{"compound": "Zn₃CdS₄", "space_group": "No. 221", "method": "LDA", "remark": "doubtful: the cell and its end members may not have kept one structure", "enthalpy of mixing ΔH_mix from the Fm3̄m end members CdS and ZnS [meV per atom]": 46.22}
{"compound": "Ge₄S₃SeTe₄", "space_group": "No. 156", "method": "rVV10", "atomic volume [Å³/atom]": 25.8}
{"compound": "CaV2O6", "space_group": "C2/m", "system": "-0.5% uniaxial strain along [001]", "method": "rev-vdW-DF2", "atomic volume [Å³/atom]": 13.9}
{"compound": "ZrCuSn", "space_group": "P63mc", "method": "r2SCAN", "cell length a [angstrom]": 4.454, "lattice parameter c [angstrom]": 6.557, "crystallographic density D_x [g/cc]": 8.062, "average nearest-neighbor distance [angstrom]": 2.691}
{"compound": "MgTiIrRh", "space_group": "F-43m", "method": "LDA", "polycrystalline Poisson's ratio ν (Hill average)": 0.290, "longitudinal wave speed c_L in a polycrystal [km/s]": 5.665, "transverse wave speed c_T in a polycrystalline solid [km/s]": 3.080, "Debye temperature Θ_D from the average sound velocity [K]": 424.1}
{"compound": "CsLiCdS₂", "space_group": "No. 156", "method": "PBEsol", "low-frequency dielectric constant": 9.5}
{"compound": "alpha-silver gallate", "space_group": "No. 166", "system": "-1% uniaxial strain parallel to [0001]", "method": "B3LYP", "calculated bandgap energy [eV]": 2.49, "measured": "unstrained AgGaO2 (R-3m): optical gap 2.4 eV (powder, optical onset)"}
{"compound": "tungsten digermanide", "space_group": "No. 139", "system": "biaxially strained by -2% in the (001) plane", "method": "OFR2", "atomic volume [Å³/atom]": 14.5}
{"compound": "MgZn₃Se₄", "space_group": "No. 160", "method": "HSE06", "calculated bandgap energy [eV]": 2.50}
{"compound": "Ti₂Pt₂GeSi", "space_group": "No. 160", "method": "PBEsol", "formation energy [eV atom⁻¹]": -0.94}
{"compound": "K₂CuBr", "space_group": "No. 63", "method": "PET-MAD-S 1.6 (machine-learned potential)", "atomic volume [Å³/atom]": 34.7}
{"compound": "NaCdCl3", "space_group": "Pm-3m", "method": "CHGNet 0.3.0 (machine-learned potential)", "atomic volume [Å³/atom]": 28.9}
{"compound": "Si₅C", "space_group": "No. 156", "method": "LDA", "frequency of the lowest Γ-point optical mode (negative values denote imaginary frequencies) [cm^-1]": 101.9}
{"compound": "LaCuAl₂Ga", "space_group": "No. 107", "system": "(001) biaxial strain, ε_∥ = +3%, ε_⊥ = 0", "method": "rMS-RPBEl", "DOS within ~0.2 eV of E_F [states/eV per atom]": 0.302, "E_strained − E_unstrained [meV per atom]": 17.99, "average in-plane stress (tensile positive) [GPa]": 4.778}
{"compound": "PtAsS", "space_group": "No. 31", "method": "LDA", "atomic volume [Å³/atom]": 17.9}
{"compound": "In2S", "space_group": "Cmcm", "system": "-4.5% biaxial strain in the (001) plane", "method": "r2SCAN+D4+SOC", "atomic volume [Å³/atom]": 22.4}
{"compound": "Ba₂RuAlO₆", "space_group": "No. 225", "system": "[110], [001] shear strain component = +4.5%", "method": "r2SCAN", "remark": "not the ground state; without LO-TO splitting", "highest optical phonon frequency at Γ [cm^-1]": 723}
{"compound": "Zn₃Si", "space_group": "No. 65", "system": "same cell size and shape as Cu₃Si", "method": "BEEF-vdW", "remark": "doubtful", "average Fermi velocity [10⁵ m/s]": 12.33}
{"compound": "Mg₃Zn₂Se₅", "space_group": "No. 12", "method": "MACE-MPA-0 (machine-learned potential)", "frequency of the lowest Γ-point optical mode (negative values denote imaginary frequencies) [cm^-1]": 32.20}
{"compound": "CuAu-type InMg", "method": "HISS", "DOS within ~0.2 eV of E_F [states/eV per atom]": 0.310}
{"compound": "V2NbNi", "space_group": "P4/mmm", "method": "r2SCAN", "calculated bandgap energy [eV]": 0.00}
{"compound": "In4PNSb2", "space_group": "Amm2", "method": "PET-MAD-S 1.6 (machine-learned potential)", "atomic volume [Å³/atom]": 26.9}
{"compound": "Hf₂BSe MAX phase", "method": "SCAN", "DOS within ~0.2 eV of E_F [states/eV per atom]": 0.382}
{"compound": "Li₂PbGeSe₄", "space_group": "No. 121", "method": "r2SCAN", "atomic volume [Å³/atom]": 24.0}